{"formula": "ScV", "sg": "Pm-3m", "xc": "MACE-MPA-0 (machine-learned potential)", "remark": "not the ground state", "volume [Å³ per atom]": 19.5}
{"formula": "CsCl-type AgY", "observed": "volume 23.52 Å³/atom (diffraction)", "xc": "PET-OMAD-S (machine-learned potential)", "volume [Å³ per atom]": 23.0}
{"formula": "MgZnSe2", "sg": "P3m1", "xc": "PBEsol", "volume [Å³ per atom]": 24.2}
{"formula": "D022 Al3Ti", "case": "at 6 GPa", "xc": "PBEsol", "volume [Å³ per atom]": 14.8}
{"formula": "B2 AgLi", "observed": "volume 15.90 Å³/atom (diffraction)", "xc": "PBE", "volume [Å³ per atom]": 16.0}
{"formula": "Mo2Ta", "sg": "Fmmm", "xc": "PET-OMAD-S (machine-learned potential)", "volume [Å³ per atom]": 16.0}
{"formula": "ordered In0.5Ga0.5N", "sg": "P3m1", "case": "(0001)-plane biaxial strain: -3%", "xc": "GFN1-xTB (tight binding)", "volume [Å³ per atom]": 14.4}
{"formula": "rock-salt PbSe", "observed": "volume 28.67 Å³/atom (298 K, diffraction)", "xc": "PBEsol", "volume [Å³ per atom]": 28.4}